At the HSE level, Ba2YTaO6 (C2/m) (remark: doubtful) shows a hole mass (harmonic mean over directions) of 1.929 m_e.
At the r²SCAN level, CsGeSeS2 (P1) shows a mean electronic relative permittivity of 4.054 and a long-wavelength refractive index (mean over directions) of 2.014.
At the SevenNet-0 (machine-learned potential) level, Al1 Mn1 Ni1 Ru1 (F-43m, No. 216) (+1.5% [001] uniaxial strain) shows an energy relative to the unstrained cell of 0.565 meV/atom and a uniaxial stress, positive in tension of 0.963 GPa.
At the PET-OMat-S (machine-learned potential) level, Al3 As4 Ga5 Sb4 (Amm2, No. 38) (uniaxially strained by +3% along [100], zero transverse strain) shows an energy relative to the unstrained cell of 7.375 meV/atom and a uniaxial stress, positive in tension of 2.843 GPa.
According to r²SCAN, Au1 In4 Pd1 (P4/mmm, No. 123) has a resistivity from phonons at 300 K (in the basal plane) of 6.675 μΩ cm, a resistivity from phonons at 300 K (along c) of 7.219 μΩ cm, an electron-phonon coupling constant λ of 0.354 and an electrons' mean free path at 300 K of 16.36 nm.
At the revTPSS level, NaGaSnO4 (I-4) (on the lattice of NaGaGeO4) shows a calculated band gap of 2.62 eV.
According to GGA-PBEsol, Cs2NaInBr4 (P2/m) has a mean electron effective mass of 0.57 electron masses.
At the r2SCAN0 level, As3 In4 Sb1 (P-4m2, No. 115) shows a calculated band gap of 1.09 eV.
At the HSE level, As2 Ba1 Sr1 (P-6m2, No. 187) shows a calculated smallest direct gap of 1.314 eV.
According to HSE, Cs2 F4 Sr1 (I4/mmm, No. 139) (under 2 GPa) has a calculated band gap of 7.81 eV.
At the RS-DDH level, zinc-blende AlAs (-1.5% [110] uniaxial strain) shows a calculated smallest direct gap of 2.762 eV. In the lab, unstrained AlAs (cubic, F-43m) shows a smallest direct gap of 2.95 eV.
At the r2SCAN+D4 level, Cl6 Sr1 Th1 (R-3, No. 148) (+2.25% [11-20]/[0001] shear strain) shows a static dielectric constant of 7.3.
According to GGA-PBEsol, Ge1 Mg1 Mn1 (P4/nmm, No. 129) has a volume of 15.8 Å³ per atom. Experimentally, it has a volume of 17.21 Å³/atom (diffraction).
According to DFT-LDA, Zn3Al (Pm-3m) (remark: without LO-TO splitting) has a highest zone-center phonon frequency of 247 cm⁻¹.
At the PET-OMat-S (machine-learned potential) level, Au1 Pd1 Zn10 (C2/m, No. 12) shows a shear modulus (Hill average) of 17.90 GPa, a Young's modulus (Hill average) of 50.18 GPa, a Poisson's ratio (Hill average) of 0.402, a longitudinal speed of sound in a polycrystal of 3.512 km/s, a transverse speed of sound in a polycrystal of 1.423 km/s and an elastic Debye temperature of 194.6 K.
According to GGA-PBEsol, Mg1 Pd2 Pt1 (P4/mmm, No. 123) (under biaxial strain of -1% in the (001) plane) has a density of states within about 0.2 eV of the Fermi level of 0.995 states/eV per atom, a mean Fermi velocity of 3.784 10⁵ m/s, an energy relative to the unstrained cell of 1.261 meV/atom and a mean in-plane stress, positive in tension of -1.534 GPa.
According to HSE, Ca2Mg2Au4AlGa (C222) (-4.5% biaxial strain in the (010) plane) has a volume of 20.5 Å³ per atom.
At the GGA-PBEsol level, Cl2 Cu1 K1 (R-3m, No. 166) (ε<sub>biax</sub> = +2% in the (0001) plane, all other strains zero) shows an energy relative to the unstrained cell of 1.151 meV/atom and a mean in-plane stress, positive in tension of 0.347 GPa.
According to GGA-PBEsol, C1 Ga1 Hf1 Mo1 (P-3m1, No. 164) has a calculated band gap of 0.00 eV.
According to PET-OMat-S (machine-learned potential), NiAg7 (Fm-3m) has a longitudinal speed of sound in a polycrystal of 3.650 km/s, a transverse speed of sound in a polycrystal of 1.594 km/s and an elastic Debye temperature of 208.9 K.
At the r²SCAN level, Hf1 Pt4 Y1 Zn2 (P-6m2, No. 187) shows a density of 13.80 g/cm³, a mean distance to the nearest neighbour of 2.665 Å, a lattice constant a of 4.306 Å, a lattice constant c of 8.828 Å and a mean distance from the Zn site to its 6 nearest neighbours of 2.602 Å.
At the r²SCAN level, Ag1 Ca1 O4 P1 (I-4, No. 82) shows a bulk modulus of 60 GPa.
According to GGA-PBEsol, Cu3 In1 Mg4 (P4/mmm, No. 123) has a bulk modulus of 65 GPa.
According to HSE, NaZnCl3 (R-3) has a formation energy of -1.51 eV per atom.